Computed values

Experiment gives SnTe (cubic, Fm-3m) a bulk modulus of 44.7 GPa (single crystal, 150 K, from single-crystal elastic constants). When tin telluride [P2₁3] is calculated with r2SCAN, the bulk modulus is 17 GPa.
We ran r2SCAN on LaPd₂Cd₃ [P6/mmm] and found that its magnetization M is 0.0 μ_B/atom.
When Be₂NiO₃ [P4₂/mmc] is calculated with a fit to the RPA's screening (on r2SCAN's bands), the range-separation parameter μ is 1.49 Å⁻¹.
We ran r2SCAN on Ca6Ta7N14 [P63/m] and found that its ratio of the second-largest to the largest principal plasma energy is 1, its total solar absorptance of a smooth, flat surface is 74 %, its T_vis (daylight, 200 nm thick film) is 8 %, its localised surface plasmon Q factor (−ε1/ε2) for 555 nm light is 0.00, its 555 nm reflectivity is 25 % and its reflectance difference between polarizations at 555 nm is 5 points.
When monoclinic sodium antimony disulfide is calculated with r2SCAN, the magnetization M is 0.0 μ_B/atom.
When beta-cesium tetraiodocadmate (no spin) is calculated with r2SCAN+rVV10, the D_calc is 4.38 g/cm³ and the cohesive energy per atom is 2.59 eV/atom.
We ran r2SCAN+rVV10 on TlNdSe₂ [R3̄m] and found that its D_calc is 6.90 g/cm³ and its energy above the convex hull of competing phases is -29 meV/atom.
When the Hf₂Zr₂Os₂PdPtSb₄ (121̄) surface [C2] is calculated with r2SCAN (remark: may be polar), the surface energy γ is 1.7 J/m^2.
We ran HSE06 with spin-orbit coupling where it matters, averaged at 300 K, over all directions on NaSr₂Y₂AsS₄ [C2/m] (carriers: holes) and found that its average effective mass of holes with the HSE06 hybrid functional is 0.67 m_0.
We ran r2SCAN+U on MgCrV(PO₄)₂F₂ [P1̄] and found that its ΔEf is -2.7 eV/atom.
When Mn₂Fe₃Ni₃ [P4/mmm] is calculated with r2SCAN, the bulk modulus is 166 GPa.
When perovskite Ti₃AlN is calculated with r2SCAN, the bandwidth of hyperbolic dispersion is 0.00 eV, the chroma √(a*² + b*²) is 6, the lightness L* is 78, the colour coordinate a* is -6, the b* is 1 and the minimum plasma frequency over polarization directions is 2.14 eV.
When Sb(BO₃)(TeO₃) [P31c] is calculated with a fit to the RPA's screening (on r2SCAN's bands), the range-separation parameter μ is 1.38 Å⁻¹.
We ran r2SCAN on Ca5MgZn8O2N8 [R-3m] and found that its energy above the convex hull of competing phases is 31 meV/atom.
We ran r2SCAN on LiCa4GaAs4 [P21] and found that its average volume per atom is 24 Å³/atom.
When Fe₃Co₉Si₄ [Cmmm] is calculated with r2SCAN, the ΔEf is -0.4 eV/atom.
We ran HSE06 on Na₃AlAs₂ [Ibam] and found that its theoretical band gap is 1.6 eV.
Experiment gives GaAs (phase not stated) a band gap of 1.43 eV (E0 gap). We ran HSE06 on GaAs [P42/mnm] and found that its theoretical band gap is 1.4 eV.
When LiLa₃Ti₂O₉ [P2₁/c] is calculated with HSE06, the ΔEf is -3.4 eV/atom.
When the TiWRe₂ (0001) surface [R3̄m] is calculated with r2SCAN, the surface energy γ is 3.6 J/m^2.
We ran phonons at Γ and the response to a field (r2SCAN) on NaCu₃TiSe₄ [Cm] and found that its static dielectric constant used in AMSET is 10.2 and its ħω_po is 19 meV.
We ran harmonic phonons (r2SCAN+U, with PBEsol+U's Born charges) on Zn₃Ni₁₃O₁₆ [Im3̄m] and found that its lowest ω_opt(Γ) (r2SCAN+U, < 0 if imaginary) is 157 cm^-1, its highest zone-centre mode frequency from r²SCAN+U, neglecting LO–TO splitting is 530 cm^-1, its minimum phonon frequency over cell-doubling q-points calculated with r2SCAN+U (negative values indicate imaginary modes) is 100 cm^-1, its largest imaginary phonon frequency (r2SCAN+U, reported as negative, 0 if none) is 0 cm^-1, its highest lattice vibrational frequency from r2SCAN with a Hubbard U correction is 568 cm^-1 and its ⟨ωph⟩ (r2SCAN+U) is 315 cm^-1.
We ran r2SCAN on Pt₄InBi₂Te [P6̄m2] and found that its bulk modulus is 122 GPa.
We ran r2SCAN, from the optical spectrum on Li₄Au₂InSn [I4̄2d] and found that its Drude plasma frequency is 6.02 eV.
Measurements on MnSiN2 (Pna21) find a band gap of 3.5 eV (powder, diffuse reflectance). When MnSiN2 [Pna21] is calculated with r2SCAN, the theoretical band gap is 2.5 eV.
When SrNiC₂ [P4₁] (temperature: 600, bands: hse06, carriers: electrons, doping: 19) is calculated with AMSET without the carriers' screening of phonons (r2SCAN's bands fitted to HSE06's, with spin-orbit coupling), the n-type Seebeck coefficient S (10¹⁹ cm⁻³, 600 K, AMSET) is -410 μV K⁻¹, the AMSET-calculated power factor (PF) at 600 K, maximised over electron concentration is 13.5 μW/(cm K²), the AMSET power factor at 600 K and optimal electron doping along the most favourable axis is 18.0 μW/(cm K²), the thermoelectric power factor (PF) anisotropy ratio, best/worst axis, with electron doping optimised for the best axis (AMSET, T = 600 K) is 4.2 and the zT_max (n-type, 600 K, assumed κ_lat) is 0.54.
We ran PBEsol on ZnGa5P6 [Cm] and found that its bulk modulus is 83 GPa.
When CsIn₅(TeO₃)₄I₄Br₄ [P1] is calculated with r2SCAN, the shear modulus is 10 GPa and the Young's modulus E is 24 GPa.
When Os8Al4Ge3Si6 [C2/c] is calculated with r2SCAN, the shear modulus is 120 GPa and the Young's modulus E is 304 GPa.
When the NaSc₂PS₂ (011̄5) surface [R3̄m] is calculated with r2SCAN+rVV10, the surface energy γ is 0.8 J/m^2.
When Li₂TaNbO₆ [R3] is calculated with HSE06, the magnetization M is 0.0 μ_B/atom.
We ran r2SCAN+rVV10 on CdZnSb₂ [P2₁2₁2₁] (temperature: 300) and found that its lattice thermal conductivity κL in the c direction at 300 K from the phonon BTE with the r2SCAN functional is 1.23 W/(m K).